At the MACE-MPA-0+D3(BJ) (machine-learned potential) level, Ba₂PN₃ (space group P1̄, No. 2) shows a shear modulus (Hill average) of 28.49 GPa, a Young's modulus (Hill average) of 76.06 GPa, a Poisson's ratio (Hill average) of 0.335, a longitudinal speed of sound in a polycrystal of 4.503 km/s, a transverse speed of sound in a polycrystal of 2.244 km/s and an elastic Debye temperature of 291.5 K. According to SevenNet-0 (machine-learned potential), Y2Ta2C3 (space group C2/m) has a shear modulus (Hill average) of 58.18 GPa, a Young's modulus (Hill average) of 152.3 GPa, a Poisson's ratio (Hill average) of 0.309, a longitudinal speed of sound in a polycrystal of 4.950 km/s, a transverse speed of sound in a polycrystal of 2.602 km/s and an elastic Debye temperature of 344.5 K. According to PET-OMat-S (machine-learned potential), CrMo2CN2 (space group P-6m2) has a shear modulus (Hill average) of 175.2 GPa, a Young's modulus (Hill average) of 432.9 GPa, an elastic constant C11 of 521.4 GPa, an elastic constant C12 of 143.2 GPa, an elastic constant C13 of 100.1 GPa and an elastic constant C33 of 747.6 GPa. At the DFT-PBEsol level, Sc₃IrGa₅ (space group P6̄2m, No. 189) shows a shear modulus (Hill average) of 69.29 GPa, a Young's modulus (Hill average) of 172.2 GPa, an elastic constant C11 of 187.0 GPa, an elastic constant C12 of 58.93 GPa, an elastic constant C13 of 80.03 GPa and an elastic constant C33 of 193.2 GPa. At the SevenNet-l3i5 (machine-learned potential) level, RhCoAl₂ (space group Fm3̄m, No. 225) shows a shear modulus (Hill average) of 66.60 GPa, a Young's modulus (Hill average) of 180.4 GPa, an elastic constant C11 of 269.6 GPa, an elastic constant C12 of 174.3 GPa, an elastic constant C44 of 83.37 GPa and a Poisson's ratio (Hill average) of 0.354. At the MACE-MPA-0 (machine-learned potential) level, Ir16NiPt (space group C2/m) shows a shear modulus (Hill average) of 197.1 GPa, a Young's modulus (Hill average) of 508.4 GPa, a highest zone-centre vibration of the computed cell of 189.1 cm⁻¹, an energy of mixing from Ir8Pt and Ir8Ni in the I4/mmm structure of 0.455 meV/atom, a Poisson's ratio (Hill average) of 0.290 and a longitudinal speed of sound in a polycrystal of 5.565 km/s. According to PET-OMAD-S (machine-learned potential), Hf₄Ti₃CN₆ (space group R3m, No. 160) has a shear modulus (Hill average) of 161.3 GPa, a Young's modulus (Hill average) of 399.2 GPa, an elastic constant C11 of 457.5 GPa, an elastic constant C12 of 136.7 GPa, an elastic constant C13 of 168.8 GPa and an elastic constant C33 of 421.5 GPa. At the SevenNet-0 (machine-learned potential) level, CaO shows a shear modulus (Hill average) of 68.69 GPa, a Young's modulus (Hill average) of 168.9 GPa, an elastic constant C11 of 194.6 GPa, an elastic constant C12 of 58.64 GPa, an elastic constant C44 of 69.18 GPa and a Poisson's ratio (Hill average) of 0.229. When it is measured, the shear modulus is 76.1 GPa (lime, ultrasonic), the Young's modulus is 200 GPa (ceramic), the C11 is 224 GPa (cubic), the C12 is 57.81 GPa (rock salt, 298 K, sound velocities), the C44 is 81 GPa (single crystal, single-crystal ultrasonics) and the Poisson's ratio is 0.21 (lime). According to DFT-PBEsol, Cs2Rb2HgBi2 (space group R-3m) has a shear modulus (Hill average) of 3.93 GPa, a Young's modulus (Hill average) of 10.47 GPa, an elastic constant C11 of 16.56 GPa and an elastic constant C12 of 6.25 GPa. At the MACE-MPA-0+D3(BJ) (machine-learned potential) level, KZrO₃ (space group C2/m, No. 12) shows a shear modulus (Hill average) of 39.94 GPa, a Young's modulus (Hill average) of 105.5 GPa, a highest zone-centre vibration of the computed cell of 968.0 cm⁻¹, a Poisson's ratio (Hill average) of 0.321, a longitudinal speed of sound in a polycrystal of 6.161 km/s and a transverse speed of sound in a polycrystal of 3.164 km/s. At the rigid-ion Morse (force field) level, ZnGeO₃ ilmenite shows a shear modulus (Hill average) of 88.42 GPa, a Young's modulus (Hill average) of 229.9 GPa, an elastic constant C11 of 388.3 GPa, an elastic constant C12 of 150.3 GPa, an elastic constant C13 of 88.70 GPa and an elastic constant C33 of 317.1 GPa. According to EAM (force field), Fe7Ni3 (space group C2/m) has a shear modulus (Hill average) of 37.17 GPa, a Young's modulus (Hill average) of 101.9 GPa, a Poisson's ratio (Hill average) of 0.371, a longitudinal speed of sound in a polycrystal of 4.707 km/s, a transverse speed of sound in a polycrystal of 2.133 km/s and an elastic Debye temperature of 317.0 K. In experiments on Fe0.7Ni0.3 (alloy, fcc, Fm-3m), the longitudinal speed of sound is 4.65 km/s (polycrystal, 298 K, austenitic, 30% Ni, ultrasonic) and the transverse speed of sound is 2.69 km/s (polycrystal, 298 K, austenitic, 30% Ni, ultrasonic). At the PET-MAD-S 1.6 (machine-learned potential) level, AgTeF₆ (space group Fm3̄m, No. 225) shows a shear modulus (Hill average) of 6.38 GPa, a Young's modulus (Hill average) of 18.19 GPa, an elastic constant C11 of 71.93 GPa, an elastic constant C12 of 25.89 GPa, an elastic constant C44 of 1.62 GPa and a Poisson's ratio (Hill average) of 0.426. According to PET-MAD-S 1.6 (machine-learned potential), Ca4Pd3AuAl4Ge4 (space group R3m) has a shear modulus (Hill average) of 33.37 GPa, a Young's modulus (Hill average) of 86.07 GPa, an elastic constant C11 of 140.6 GPa, an elastic constant C12 of 68.38 GPa, an elastic constant C13 of 34.60 GPa and an elastic constant C33 of 87.52 GPa. According to PET-OMat-S (machine-learned potential), W₂Mo₄RuIr (space group Pmmm, No. 47) has a shear modulus (Hill average) of 100.0 GPa, a Young's modulus (Hill average) of 267.0 GPa, a Poisson's ratio (Hill average) of 0.334, a longitudinal speed of sound in a polycrystal of 5.369 km/s, a transverse speed of sound in a polycrystal of 2.678 km/s and an elastic Debye temperature of 358.4 K. At the GFN1-xTB (tight binding) level, Sn2Ge11Si3 (space group Pm) shows a shear modulus (Hill average) of 30.42 GPa, a Young's modulus (Hill average) of 79.60 GPa, a Poisson's ratio (Hill average) of 0.308 and a Vickers hardness (empirical estimate) of 4.593 GPa.